Simulation summary

Compound; Space group; System; Method; Remark; Calculated band gap [eV]; measured
monoclinic Ti₆CN₅; C2/m, no. 12; +1% biaxial strain in the (100) plane; DFT (r2SCAN); -; 0.00; -
KLaC2O6; Cm; +3% biaxial strain in the (001) plane, other dimensions held; AM05; -; 3.86; -
Al3InN4; Cm; -0.75% uniaxial strain along [010]; HSE06@PBE; -; 3.46; -
monoclinic Ag₂Cu₃AuSn₂; Pm, no. 6; -; DFT (LDA); -; 0.00; -
tetragonal ordered Zr₀.₅Ti₀.₅N; P4/mmm, no. 123; -1.5% uniaxial strain along [001]; DFT-PBE; -; 0.00; -
niningerite (MgS); -; -; DFT-PBE; -; 2.81; -
2H-SiC; P63mc; -; GW (G0W0@PBE); -; 3.13; band gap = 3.2 eV (2H)
trigonal PbSn; P3m1, no. 156; -; DFT-PBEsol; -; 0.00; -
monoclinic WMoSSe₃; Cm, no. 8; +3.6% shear strain between [010] and [100]; GW (G0W0@PBEsol); doubtful: the k-points may have missed a band edge, or a crossing of bands; 1.14; -
GeSc₂SeTe₃; -; ultrathin sheet, -0.5% biaxial strain in its plane; HSEsol; -; 0.33; -
rhombohedral TiRuO₃; R3c, no. 161; at 2.5 GPa; DFT-PBEsol; -; 0.32; -
rock-salt NaF; Fm3̄m, no. 225; +2% biaxial strain in the (111) plane; GW (G0W0@PBE); -; 10.21; unstrained NaF (Fm-3m): band gap = 11.5 eV
rhombohedral ordered Hg₀.₂Zn₀.₈S; R3m, no. 160; +1.2% shear strain between [0001] and [11-20]; DFT-PBEsol; -; 0.85; -
PtS; P42/mmc; -; DFT-PBEsol; -; 0.46; optical gap = 0.8 eV (300 K, direct)
PbTeO3; P21/m; -; r2SCANh; -; 3.18; -
tetragonal Be₁₂Ti; -; +0.75% biaxial strain in the (100) plane; DFT-PBE; -; 0.00; -
Cu3Sn; Pmmn; -; DFT-PBE; -; 0.00; Cu3Sn (phase not stated): band gap = 0 eV (a metal, no gap)
trigonal InGa₅As₅Sb; P3m1, no. 156; -; hybrid DFT (HSE06); -; 0.45; -
CuBi2S4; -; sheet, on the lattice of MnBi2S4; WC; -; 0.00; -
zinc-blende Si₀.₅Ge₀.₅; -; +1.12% shear strain between [110] and [001]; GFN1-xTB (tight binding); -; 0.31; Si0.5Ge0.5 (alloy, amorphous): optical gap = 1.45 eV (film, hydrogenated a-Si,Ge:H, about 50 at.% Ge, glow discharge, Tauc plot)
tetragonal NiAgCu₂; P4mm, no. 99; -; DFT (r2SCAN); -; 0.00; -
hexagonal GaN; P6₃/mmc, no. 194; at 3 GPa; rVV10; -; 1.07; GaN (P63mc) at ambient pressure: band gap = 3.34 eV
hexagonal InS; P6̄m2, no. 187; -; revPBE+D3; -; 0.82; InS (orthorhombic, Pnnm): band gap = 2.07 eV (4.2 K)
monoclinic TiSn₂Se₆; C2/m, no. 12; -1.5% uniaxial strain along [010]; DFT (LDA); -; 0.00; -